Computed values

r²SCAN run on Ba3OsON4 [P63mc] finished: formation energy = -1.09 eV/atom
r²SCAN run on Sc₂CoIr₅B₂ [P4/mbm] finished: volume = 13.2 Å³/atom
G₀W₀@HSE06 run on InCrO₃ [R3̄], start: HSE06 finished: band gap by G0W0 from HSE06 = 3.89 eV, least direct gap within one spin by G0W0 from HSE06 = 4.29 eV, splitting of the conduction edge between the spins by G0W0 from HSE06 = 0.13 eV, splitting of the valence edge between the spins by G0W0 from HSE06 = 1.64 eV
PBEsol run on KNdRu₄P₄ [C2/m] finished: density = 6.90 g/cm³, states at Fermi level = 0.44 per eV per atom
rev-vdW-DF2 run on silicon(IV) fluoride (SiF₄) [I4̄3m] finished: density = 2.15 g/cm³, energy above competing phases = -3144 meV/atom; vs experiment: density = 2.12 g/cm³ (cubic)
r²SCAN run on Mg₂Cu₂ZnSi [Ama2] finished: density = 5.14 g/cm³, energy above competing phases = 14 meV/atom, cohesive energy = 3.09 eV/atom, states at Fermi level = 0.15 per eV per atom
PBE run on Cr₄Pt₃Ge [I4/mmm] finished: density = 12.53 g/cm³, energy above competing phases = 28 meV/atom, cohesive energy = 4.87 eV/atom, states at Fermi level = 0.44 per eV per atom
r2SCAN+rVV10 run on germanium(II) fluoride (GeF₂) [Pnma] finished: volume = 17.6 Å³/atom; vs experiment: GeF2 (P212121): volume = 16.73 Å³/atom (diffraction)
r2SCAN+rVV10 run on plumbous oxide (PbO) [R3] finished: density = 9.39 g/cm³, energy above competing phases = 34 meV/atom, cohesive energy = 4.18 eV/atom; vs experiment: PbO (phase not stated): density = 9.13 g/cm³, cohesive energy = 661.5 kJ/mol (298 K)
r2SCAN+rVV10 run on AcCl3 [P63/m] finished: volume = 28.6 Å³/atom; vs experiment: volume = 28.74 Å³/atom (diffraction)
r2SCAN+U run on AgNiF3 [Imm2] finished: net magnetic moment = 0.00 μB/atom
r2SCANh run on Cs₃TaS₄ [Pnma] finished: theoretical least direct gap = 3.94 eV, density = 4.00 g/cm³, energy above competing phases = -227 meV/atom
r²SCAN run on Li₂Ti₃Al₅ [Pmma] finished: density = 2.99 g/cm³, cohesive energy = 3.85 eV/atom, states at Fermi level = 0.454 per eV per atom
r²SCAN run on sodium rhenate(VII) (NaReO₄) [F4̄3m] finished: shear modulus = 2 GPa, Young's modulus = 6 GPa
r²SCAN run on manganese(II) carbodiimide (MnCN₂) [Pnnm] finished: density = 3.60 g/cm³, energy above competing phases = 56 meV/atom, cohesive energy = 5.36 eV/atom
r2SCAN+U run on Na₂CrMoO₄ [R3̄m] finished: formation energy = -2.11 eV/atom
r²SCAN run on AlReTcO₆ [P4₂nm] finished: volume = 10.0 Å³/atom
r²SCAN run on Ru₂SiP [P2₁], no spin finished: shear modulus = 50 GPa, Young's modulus = 135 GPa
HSE06 with spin-orbit coupling run on Li₃ScCuGa₃ [R3m] finished: narrowing of HSE06's band gap by spin-orbit coupling = 0.00 eV
r2SCAN+rVV10 run on trisodium bismuthide (Na₃Bi) [P6₃/mmc] finished: density = 4.13 g/cm³, energy above competing phases = 112 meV/atom, cohesive energy = 1.87 eV/atom; vs experiment: density = 3.7 g/cm³
PBE run on SrP [P6̄2m] finished: volume = 28.6 Å³/atom; vs experiment: volume = 28.14 Å³/atom (diffraction)
r2SCAN+rVV10 run on LiNiF3 [P1] finished: volume = 9.7 Å³/atom
r²SCAN run on lead chloroplatinate (PbPtCl₆) [F4̄3m] finished: formation energy = -0.87 eV/atom
PBEsol, harmonic run on lithium metavanadate (LiVO₃) [Cmce] finished: lowest optical phonon at Γ (negative if imaginary) by PBEsol = 48 cm⁻¹, highest phonon at Γ without the LO shift by PBEsol = 1014 cm⁻¹, lowest phonon among the waves that double the cell (negative if imaginary) by PBEsol = 28 cm⁻¹, most imaginary phonon (negative, or 0 if there is none) by PBEsol = 0 cm⁻¹, top of the phonon spectrum by PBEsol = 1065 cm⁻¹, mean phonon frequency by PBEsol = 404 cm⁻¹
r²SCAN run on Co₃Cu [P6₃/mmc] finished: formation energy = 0.08 eV/atom
PBEsol+U+V (U and V by linear response) run on MnH₂P₂O₅ [C2] finished: largest moment of an atom by PBEsol+U+V = 4.08 μB
r²SCAN run on Ag₂VO₂(AsO₄) [P1̄] finished: formation energy = -1.42 eV/atom
r²SCAN run on BaGd₂F₈ [C2/m] finished: volume = 14.5 Å³/atom
r2SCAN+rVV10 run on YTi₆Cl₁₆ [P3̄m1] (remark: the magnetic order is undecided) finished: largest atomic moment = 0.73 μB, magnetisation = 0.02 T, size of the spin polarisation at Fermi level = 100 %, lead of parallel spins over the best other order = -11 meV per magnetic atom
r²SCAN run on La₂VTcO₆ [P2₁/c] finished: largest atomic moment = 1.78 μB, magnetisation = 0.00 T, lead of parallel spins over the best other order = -209 meV per magnetic atom
r2SCAN+rVV10 run on GdMg3 [Fm-3m] finished: shear modulus = 30 GPa, Young's modulus = 72 GPa
PBE0 run on CsPb₂F₅ [I4̄m2] finished: theoretical least direct gap = 5.77 eV, density = 5.99 g/cm³, energy above competing phases = 67 meV/atom